Simulation summary

scandium gallium aluminum nitride (ScGaAlN₃) [Imm2], 7.5 GPa
functional: PBEsol
volume: 9.4 Å³ per atom

Si₃C [P3m1]
functional: PBEsol
theoretical band gap: 0.00 eV

Ca-Mg-Ag compound CaMg₂Ag₂ [I4/mmm], +2% biaxial strain parallel to (100)
functional: vdW-DF2
volume: 24.8 Å³ per atom

Co2PdPt5 [I4/mmm], +2.4% uniaxial strain along [001]
functional: MS0
net magnetic moment: 0.79 μB per atom

ordered InI₀.₅Cl₀.₅Br₂ [P1]
functional: r2SCAN+D3(BJ)
volume: 32.4 Å³ per atom

tantalum niobium titanium carbide (Ta₂Nb₃TiC₆) [P3m1]
functional: HSEsol
density of states within about 0.4 eV of the Fermi level: 0.275 states/eV per atom

ordered Mg₀.₂₅Cd₀.₇₅Se₀.₅Te₀.₅ [Amm2]
functional: HSE06
lattice constant a: 4.478 Å
lattice constant b: 8.941 Å
lattice constant c: 12.60 Å
density: 5.102 g/cm³
mean distance to the nearest neighbour: 2.688 Å
mean distance from Se to its 4 nearest neighbours: 2.671 Å

In₂AlBAs₄ [Amm2]
functional: PBEsol
lowest optical phonon at the zone centre (negative if imaginary): 42.35 cm⁻¹

BaSi6N8O [Imm2], at 9 GPa
functional: r2SCAN+SOC
volume: 11.4 Å³ per atom

ruthenium germanide (Ru₅Ge) [P2/m], +2% strain applied along the [010] axis
functional: r2SCAN+SOC
density of states within about 0.2 eV of the Fermi level: 1.032 states/eV per atom
energy relative to the unstrained cell: 4.089 meV/atom
uniaxial stress, positive in tension: 4.895 GPa

Ge₄RuP₄ [P1], -3% biaxial strain parallel to (001)
functional: PBEsol
volume: 17.2 Å³ per atom

Ta-W-Ru-Pt compound TaWRu₄Pt₂ [I4/mmm]
functional: PBEsol
density of states within about 0.2 eV of the Fermi level: 0.581 states/eV per atom
shear modulus (Hill average): 197.4 GPa
Young's modulus (Hill average): 492.6 GPa
elastic constant C11: 602.5 GPa
elastic constant C12: 131.7 GPa
elastic constant C13: 244.6 GPa

w-BN, -1.5% strain applied along the [112̄0] axis
functional: r2SCAN
remark: without LO-TO splitting
highest zone-center phonon frequency: 1151 cm⁻¹
expt.: unstrained BN (hexagonal, AA' stacking, P63/mmc): highest zone-centre phonon 1367 cm⁻¹ (infrared spectroscopy)

Ti-Cu-Al compound TiCu₄Al₃ [I4/mmm]
functional: MACE-MPA-0 (machine-learned potential)
remark: without LO-TO splitting
highest zone-center phonon frequency: 313 cm⁻¹

ScGa5N6 [Cm]
functional: r2SCAN
density: 5.570 g/cm³
mean distance to the nearest neighbour: 1.956 Å
lattice constant a: 5.583 Å
lattice constant b: 9.694 Å
lattice constant c: 5.580 Å
β of the conventional cell: 109.5 °

BaNa₂SnS₂Se₂ [C2]
functional: PET-OMAD-S (machine-learned potential)
remark: without LO-TO splitting
highest zone-center phonon frequency: 332 cm⁻¹